Simulation summary

According to r²SCAN, a nanosheet of alpha-GeS (thickness of 4 layers) has a calculated bandgap of 1.49 eV. Experiment gives GeS (Pnma) a band gap of 1.6 eV (nanostructure, 60 layers, absorption edge).
At the LDA (VWN) level, a thin film exposing the (010) face of VNi₂ (slab thickness of about 7 Å) shows a calculated bandgap of 0.00 eV.